Computed values

formula; space group; case; experiment; method; remark; result
CdSnAl4O8; F-43m, No. 216; -; -; PBE; -; "density ρ 4.897 g/cc; mean nearest-neighbour (NN) spacing 2.006 Å; cell length a 8.588 Å; mean distance d_avg of the 4 nearest atoms from the Sn site 2.198 Å"
Hf3Zr2N5; R-3m; -; -; PBE; -; "cell length a 3.222 Å; c-axis lattice parameter 39.58 Å; density ρ 11.03 g/cc; mean nearest-neighbour (NN) spacing 2.260 Å; minimum first-shell distance around Hf 2.235 Å; longest Hf bond length in the first coordination shell 2.285 Å"
defect chalcopyrite CdGa2Se4; I-4, No. 82; -; volume 25.28 Å³/atom (diffraction); SevenNet-l3i5 (machine-learned potential); -; volume 27.2 A^3/atom
HfSnS4; I-4, No. 82; -; -; MACE-MPA-0 (machine-learned potential); -; incompressibility 6 GPa
Cd2SeS; P-4m2; -; -; rev-vdW-DF2; -; volume 27.7 A^3/atom
PbWN2Se2; P4mm, No. 99; -; -; r2SCAN; -; electronic density of states near the Fermi level (within about 0.2 eV) 0.295 states/eV per atom
MgZnO2; R-3m; +1.5% biaxial strain in the (0001) plane; -; PET-OMat-S (machine-learned potential); -; minimum optical phonon frequency ω_min at the Γ point (imaginary modes negative) 149.0 cm-1
TaWS4; -; 2D sheet, +1.5% in-plane uniaxial strain perpendicular to the shortest lattice vector; -; PBE; -; vacuum work function 5.81 eV
CoPt; Pm-3m, No. 221; -; CoPt (P4/mmm): ordered moment 1.7 μB (powder, for Co, neutron diffraction); PBE; -; "electronic density of states near the Fermi level (within about 0.2 eV) 1.627 states/eV per atom; average Fermi velocity 2.530 10⁵ m/s; degree of spin polarisation around E_F -86.47 %; largest on-site spin moment 1.964 Bohr magnetons"
In2SbCl; R-3m, No. 166; -; -; PBE; -; "electronic density of states near the Fermi level (within about 0.2 eV) 0.475 states/eV per atom; average Fermi velocity 5.115 10⁵ m/s"
wurtzite GaN; P63mc; at 2.5 GPa; GaN (P63mc) at ambient pressure: volume 11.52 Å³/atom (diffraction); Tersoff (force field); -; volume 11.2 A^3/atom
WZ GaAs; -; +2.4% (0001) biaxial strain; unstrained GaAs (F-43m): volume 22.59 Å³/atom (diffraction); r2SCAN; -; volume 23.7 A^3/atom
Ag3AsS3; R3c, No. 161; +3% strain along [0001], no Poisson relaxation; -; PBEsol; -; "hole effective mass (harmonic mean over directions) 0.532 m0; energy relative to the unstrained structure 1.515 meV per atom; applied uniaxial stress (σ > 0 for tension) 0.835 GPa"
Li3BiSe3; R3c, No. 161; -; -; PET-MAD-S 1.6+D3(BJ) (machine-learned potential); -; ΔE_f -1.05 eV/atom
MgCoO2; Pmmm, No. 47; -; -; PBE; -; volume 9.5 A^3/atom
ordered Hf0.5Ti0.5VSi2; R3m, No. 160; constrained to the HfTa2TiSi4 lattice; -; rSCAN; -; electronic density of states near the Fermi level (within about 0.2 eV) 0.733 states/eV per atom
ordered Ga0.5Sc0.5N; P3m1, No. 156; -; -; PET-OMAD-S (machine-learned potential); -; ΔE_f -1.11 eV/atom
InAlBN3; P3m1, No. 156; -; -; PBE; -; hole effective mass (harmonic mean over directions) 0.562 m0
SnSi2Ge3; Imm2, No. 44; -3% strain along [010], no Poisson relaxation; -; GFN1-xTB (tight binding); -; "energy relative to the unstrained structure 9.228 meV per atom; applied uniaxial stress (σ > 0 for tension) -4.135 GPa"
ReO3-type WO3; -; -; WO3 (P21/c): volume 13.22 Å³/atom (diffraction); PBEsol; -; volume 13.8 A^3/atom
CuMnP2O8; P21/m, No. 11; -; -; r2SCAN; -; net magnetic moment μ 0.33 μB/atom
ordered ScIn0.5Ga0.5O3; R3, No. 146; biaxially strained by -2.25% in the (0001) plane, cell otherwise fixed; -; GLLB-SC; doubtful; hole effective mass (harmonic mean over directions) 2.609 m0
ordered Hf0.5Zr0.5NbO4; Amm2, No. 38; -1% (001) biaxial strain; -; r2SCAN; -; volume 10.7 A^3/atom
Zn2SSe; P3m1; -; -; LAK; -; volume 22.1 A^3/atom